First-principles data

At the SevenNet-l3i5 (machine-learned potential) level, RuNiSi [F-43m] shows a minimum optical phonon frequency ω<sub>min</sub> at the Γ point (imaginary modes negative) of 233.6 cm^-1.
At the DFT (LDA) level, Hg<sub>2</sub>SSe [No. 115] shows a minimum optical phonon frequency ω<sub>min</sub> at the Γ point (imaginary modes negative) of 19.81 cm^-1.
According to MACE-MPA-0 (machine-learned potential), Al<sub>2</sub>Zr<sub>4</sub>CO [No. 164] has a minimum optical phonon frequency ω<sub>min</sub> at the Γ point (imaginary modes negative) of 66.77 cm^-1.
According to DFT (PBEsol), MgCdZn2Te4 [Pm] has a minimum optical phonon frequency ω<sub>min</sub> at the Γ point (imaginary modes negative) of 29.10 cm^-1.
At the DFT (PBEsol) level, ScI<sub>3</sub>O<sub>9</sub> [No. 173] shows a minimum optical phonon frequency ω<sub>min</sub> at the Γ point (imaginary modes negative) of 51.46 cm^-1, an average ε<sub>∞</sub> of 4.331, a long-wavelength index of refraction (isotropic average) of 2.081 and a n<sub>e</sub> − n<sub>o</sub> of -0.150. As measured, ScI3O9 (P63) has a size of the birefringence of 0.219 (at 546 nm).
At the DFT (LDA) level, TiGe [P63/mmc] shows a minimum optical phonon frequency ω<sub>min</sub> at the Γ point (imaginary modes negative) of 108.3 cm^-1.
According to DFT (r2SCAN), ZnCdSe<sub>2</sub> [No. 160] has a minimum optical phonon frequency ω<sub>min</sub> at the Γ point (imaginary modes negative) of 42.38 cm^-1.
At the DFT (PBEsol) level, Al<sub>5</sub>In<sub>3</sub>N<sub>8</sub> [No. 6] (on the lattice of Ga3Al5N8) shows a minimum optical phonon frequency ω<sub>min</sub> at the Γ point (imaginary modes negative) of 64.46 cm^-1, an average ε<sub>∞</sub> of 5.332 and a long-wavelength index of refraction (isotropic average) of 2.309.
At the DFT (PBEsol) level, TaRb<sub>3</sub>O<sub>8</sub> [No. 121] shows a minimum optical phonon frequency ω<sub>min</sub> at the Γ point (imaginary modes negative) of 32.86 cm^-1, an average ε<sub>∞</sub> of 2.787, a long-wavelength index of refraction (isotropic average) of 1.669 and a n<sub>e</sub> − n<sub>o</sub> of 0.007.
At the DFT (r2SCAN) level, CdHgTe2 [Pmn21] shows a minimum optical phonon frequency ω<sub>min</sub> at the Γ point (imaginary modes negative) of 17.87 cm^-1.
At the PET-OMat-S (machine-learned potential) level, Pd<sub>2</sub>PSb<sub>2</sub>Cl [No. 4] shows a minimum optical phonon frequency ω<sub>min</sub> at the Γ point (imaginary modes negative) of 38.62 cm^-1.
At the DFT (r2SCAN) level, GeSi<sub>3</sub> [No. 26] shows a minimum optical phonon frequency ω<sub>min</sub> at the Γ point (imaginary modes negative) of 79.05 cm^-1.